First-principles data

Experiment gives GaAs (F-43m) a volume of 22.59 Å³/atom (diffraction). Within PET-OMAD-S+D3(BJ) (machine-learned potential), wurtzite GaAs [P6₃mc] is found to have a volume of 22.0 Å³ per atom. The Mn_{Co} defect in Fe₅Co₃ [Im3̄m] (1 of 12 replaced) was studied in GGA-PBEsol, where its substitution energy equals 0.63 eV. Experiment gives Si (diamond, Fd-3m) a density of 2.34 g/cm³ (theoretical (fully dense)). beta-tin Si [I41/amd] was studied in GGA-PBE, where its lattice constant a equals 4.799 Å, its lattice constant c equals 2.680 Å, its density equals 3.023 g/cm³, its mean distance to the nearest neighbour equals 2.491 Å and its mean distance from Si to its 6 nearest neighbours equals 2.554 Å. The (0001) face of 4H-Ge [P6₃/mmc] (H-terminated 13.3 Å slab) was studied in GGA-PBE, where its electron affinity equals 4.25 eV. The (112̄0) face of SnSiGe₂ [R3m] (H-terminated 8.2 Å slab) was studied in GGA-PBE, where its ionization potential equals 4.50 eV. Within LDA, Mn substituting for Cu in Cu2ZnGeTe4 [I-42m] (1 in 8) (remark: doubtful: it includes the strain energy of another functional's geometry) is found to have a substitution energy of 0.76 eV. Within WC, a (110)-oriented slab of PdNi (parent-cubic {100} orientation, thickness of about 9 Å, with replacement of the outermost palladium by platinum) is found to have a density of states within about 0.2 eV of the Fermi level of 1.626 states/eV per atom, a spin polarisation near the Fermi level of -62.13 % and a largest spin moment on one atom of 0.825 μB. Within GGA-PBEsol, zinc-blende SiGe [F-43m] is found to have a lattice constant a of 5.539 Å. Within SevenNet-l3i5 (machine-learned potential), the (112̄0) face of HfMoN₂ [P6̄m2] (slab thickness = 4.4 Å) is found to have a surface energy of 1.85 J/m². Within revPBE, the (112̄0) face of SrPtAs [P6₃/mmc] (slab thickness = 6.5 Å) is found to have a work function of 3.18 eV. Within r²SCAN, the neutral V_{Ge} defect in argutite (GeO₂) (24-atom host supercell, O-rich regime) is found to have a defect formation energy of 6.70 eV. Within LDA, a sheet of WMoSe4 [Pm] (1 layer) is found to have an ionization potential of 5.47 eV. SnCSi₁₀ [C222] was studied in GGA-PBEsol, where its energy of formation equals 0.12 eV per atom. Within LDA, the (112̄0) face of Ga₂AlAs₃ [P3m1] (slab thickness = 8.1 Å) is found to have an ionization potential of 5.17 eV. Within LDA, the (010) face of Pb₂ZrTiO₆ [Amm2] (slab thickness = 8.0 Å) (remark: doubtful: it includes the strain energy of another functional's geometry) is found to have a surface energy of 1.06 J/m². Within optB88-vdW, antiperovskite Sc3InN [Pm-3m] is found to have a density of states within about 0.4 eV of the Fermi level of 0.468 states/eV per atom.